Compound; Symmetry; Case; Method; Remark; E_vac − EF [eV]; measured
(11-20)-oriented ScInGaN3 surface; P3m1; t_film = 4.8 Å; DFT-PBEsol; -; 4.57; -
FeB-type HfSi; Pnma; (001) surface, 10.4 Å film; DFT (LDA); -; 4.26; -
CaHgSb; P-62m; (10-10) surface, 13.8 Å film; DFT-PBEsol; -; 3.32; -
MoTe2 (molybdenum(IV) telluride); P21/m; 2D sheet, number of layers: 1; DFT (LDA); -; 4.67; MoTe2 (1T' (monoclinic), P21/m): work function 4.5 eV (film, UPS)
NbSiAs; -; (100) film, about 10 Å thick, with Ga for the outermost As; DFT-PBEsol; -; 4.48; -
Fe (elemental iron); Im-3m; (111) facet, t_film = 12.7 Å; DFT-PBEsol; -; 3.85; work function 4.81 eV (bcc, single crystal, (111) face, photoemission)
BiSbSeTe2; -; Cl on the Se site (Cl_{Se}) in a sheet, 1/4 substitution; PW91; -; 4.09; -
(001)-oriented Ni3Al4 surface; C2/m; t_film = 12.4 Å; DFT-PBEsol; -; 4.80; -
(0001)-oriented hcp titanium surface; -; t_film = 11.5 Å; PW91; -; 3.96; work function 4.6 eV ((0001) face)
FeCo2Si6; P-3m1; (10-10) surface, 13.0 Å film; DFT-PBE; doubtful; 4.57; -
TiNbRu4Al2; R-3m; (10-10) surface, 3.7 Å film; DFT-PBEsol; -; 4.32; -
Co (cobalt metal); Fm-3m; (111) facet, t_film = 8.0 Å; revPBE; -; 4.61; Co (fcc, Fm-3m): work function 5 eV
(110)-oriented rock salt lutetium monoselenide surface; Fm-3m; t_film = 5.9 Å; DFT-PBEsol; -; 3.24; -
(001)-oriented B32 sodium thallide surface; -; t_film = 5.8 Å; r2SCAN+SOC; -; 2.82; -
Ti2CN; P4/mmm; (110) surface, 4.2 Å film; DFT-PBE; -; 3.23; -
NbWTe4; -; 2D sheet, +3% in-plane biaxial strain; DFT (LDA); -; 5.26; -